Formula; Space group; Case; Functional; Remark; Result; expt.
ordered Hf0.25Zr0.75O2; Pmm2; -; PET-OMat-S (machine-learned potential); without LO-TO splitting; maximum zone-center phonon frequency (no LO-TO splitting) 685 cm^-1; -
Cd2BeS2Se; P3m1; -; PET-OMat-S (machine-learned potential); -; ΔH_f -0.59 eV per atom; -
hcp Al; P63/mmc; -; PET-MAD-S 1.6 (machine-learned potential); -; V/N 16.0 Å^3/atom; Al (Fm-3m): volume = 16.41 Å³/atom (diffraction)
In8CuAu; C222; -; PBEsol; -; first-shell Cu bond distance (max.) 2.735 angstrom; -
Mg2AsCl; P3m1; (0001) plane strained biaxially by +1.2%; PBE+D3(BJ); -; "E(ε) − E(0) 2.306 meV atom⁻¹; ⟨σ_∥⟩ (tension positive) 1.283 GPa"; -
wurtzite HgTe; P63mc; -; revPBE+D3; -; V/N 35.2 Å^3/atom; HgTe (F-43m): volume = 33.85 Å³/atom (diffraction)
C; R-3m; uniaxially strained by +1% along [11-20], zero transverse strain; LDA; without LO-TO splitting; maximum zone-center phonon frequency (no LO-TO splitting) 1617 cm^-1; unstrained C (diamond, Fd-3m): highest zone-centre phonon = 1332 cm⁻¹ (single crystal, T2g, Raman)
InAgOS; P3m1; pressurized to 1 GPa; PBE; -; "near-Fermi-level density of states (DOS, window half-width ≈ 0.2 eV) 0.419 states/eV per atom; avg. Fermi velocity v_F 2.759 10⁵ m/s"; -
wurtzite InN; P63mc; +1.5% biaxial strain in the (0001) plane; PBE+D3; -; "E(ε) − E(0) 5.182 meV atom⁻¹; ⟨σ_∥⟩ (tension positive) 3.395 GPa"; -
zinc-blende ZnSe; F-43m; -; r2SCAN; -; V/N 22.5 Å^3/atom; volume = 22.55 Å³/atom (diffraction)
Fe2CoNi; R-3m; -; EAM (force field); -; "polycrystalline shear modulus in the Voigt-Reuss-Hill approximation 47.36 GPa; Young's modulus (Voigt–Reuss–Hill average) 128.4 GPa; elastic modulus C11 260.4 GPa; elastic modulus C12 108.6 GPa; elastic modulus C13 76.81 GPa; elastic modulus C33 287.1 GPa"; -
Au2AsPO8; C2; -; SCAN; doubtful: it includes the strain energy of another functional's geometry; ΔH_f -1.18 eV per atom; -
AuInO; P4222; -; r2SCAN; -; near-Fermi-level density of states (DOS, window half-width ≈ 0.4 eV) 0.212 states/eV per atom; -
h-BN; -; pressurized to 6 GPa; GW (G0W0 from LDA); -; computed lowest direct band-gap energy E_dir 4.303 eV; BN (hexagonal (h-BN), P63/mmc): smallest direct gap = 6.4 eV (film, 300 K, photocurrent spectroscopy)
Ni6CoMn; Pmm2; uniaxial strain ∥ [001]: +1.5%; PBE; -; "first-shell Ni bond distance (max.) 2.606 angstrom; mean lateral strain ε_lat -0.419 %"; -
MnP-type PtGe; Pnma; (001) plane strained biaxially by +1%; PBEsol; -; "near-Fermi-level density of states (DOS, window half-width ≈ 0.2 eV) 0.250 states/eV per atom; E(ε) − E(0) 2.264 meV atom⁻¹; ⟨σ_∥⟩ (tension positive) 2.263 GPa"; -
GaY2LaO6; P3m1; -; PBE; -; V/N 13.6 Å^3/atom; -
ordered W0.5Mo0.5O3; P21/m; +2.25% biaxial strain parallel to (001), zero out-of-plane strain; LDA; -; electron effective mass m* 0.69 m0; -
GaAu5; R32; -; LDA; -; near-Fermi-level density of states (DOS, window half-width ≈ 0.2 eV) 0.328 states/eV per atom; -
TiSrO3; Amm2; -; PBEsol; -; V/N 11.9 Å^3/atom; TiSrO3 (Pm-3m): volume = 11.85 Å³/atom (diffraction)
VTiO3; R3c; -; PET-OMat-S+D3(BJ) (machine-learned potential); -; V/N 10.7 Å^3/atom; -
InNaSe; P4/mmm; -; PBE; -; "elastic modulus C13 -2.30 GPa; elastic modulus C33 93.62 GPa; elastic modulus C44 3.58 GPa; Hill-averaged Poisson ratio 0.275; longitudinal acoustic velocity (polycrystalline average) 2.919 km/s; v_t (polycrystal) 1.625 km/s"; -
V2ZrHfSi4; Pmm2; -; r2SCAN; -; "lattice parameter a 3.550 angstrom; lattice constant b 7.322 angstrom; unit cell dimension c 4.810 angstrom; ρ 6.428 g/cm³; average nearest-neighbor distance ⟨d_NN⟩ 2.531 angstrom; shortest Si–neighbor distance in the first coordination shell 2.450 angstrom"; -
CoPdSi2Ge2; R-3m; -; PET-OMat-S (machine-learned potential); -; V/N 15.6 Å^3/atom; -